Simulation summary

| Crystal | Symmetry | System | Functional | Remark | Result | observed |
|---|---|---|---|---|---|---|
| HfNbCr₄ | No. 216 | - | LDA | - | volume 13.5 Å³ per atom | - |
| GaB₂As₃ | No. 156 | - | MACE-MPA-0 (machine-learned potential) | without LO-TO splitting | top optical phonon 459 cm⁻¹ | - |
| Sn₂Zn₃O₅ | No. 160 | - | PBEsol | without LO-TO splitting | top optical phonon 526 cm⁻¹ | - |
| CsRbKIrBr₆ | No. 216 | - | PET-OMAD-S (machine-learned potential) | - | volume 33.7 Å³ per atom | - |
| MgCd₂S₃ | No. 119 | under uniaxial strain of +1.5% in the [001] direction | HSE06 | - | calculated band gap 2.74 eV | - |
| Zr₂P₂O | No. 12 | -2% equibiaxial strain in (100) | r2SCAN | without LO-TO splitting | top optical phonon 599 cm⁻¹ | - |
| PbSnSeS | Pmm2 | - | PET-OMat-S (machine-learned potential) | - | highest zone-centre vibration of the computed cell 190.2 cm⁻¹ | - |
| TaPd | No. 123 | - | HSE06 | - | elastic Debye temperature 303.0 K | - |
| Ba₂As | No. 225 | - | rSCAN | - | volume 40.8 Å³ per atom | Ba2As (I4/mmm): volume = 38.07 Å³/atom (diffraction) |
| Cd₄SSeTe₂ | No. 160 | +0.5% equibiaxial strain in (0001) | PBEsol | - | lowest optical phonon at the zone centre (negative if imaginary) 23.72 cm⁻¹ | - |
| 4H-ZnS | - | - | WC | - | volume 19.1 Å³ per atom | volume = 19.81 Å³/atom (4-layer polytype, diffraction) |
| PBiO5 | C2/c | - | HSE06 | - | calculated smallest direct gap 2.500 eV | - |
| In₂AlP₂As | No. 156 | - | PBEsol | - | elastic constant C13 38.14 GPa; elastic constant C33 129.3 GPa; elastic constant C44 29.91 GPa; Poisson's ratio (Hill average) 0.286; Vickers hardness (empirical estimate) 5.164 GPa; longitudinal speed of sound in a polycrystal 5.067 km/s | - |
| Ti₃Pt₄ | No. 139 | [100] axis strained by +1.6%, remaining dimensions unchanged | PET-MAD-S 1.6 (machine-learned potential) | without LO-TO splitting | top optical phonon 243 cm⁻¹ | - |
| Pb₈S₃SeTe₄ | No. 166 | - | PBEsol | - | elastic Debye temperature 200.6 K | - |
| Hf₃PbO₈ | No. 71 | - | PBEsol | - | volume 12.9 Å³ per atom | - |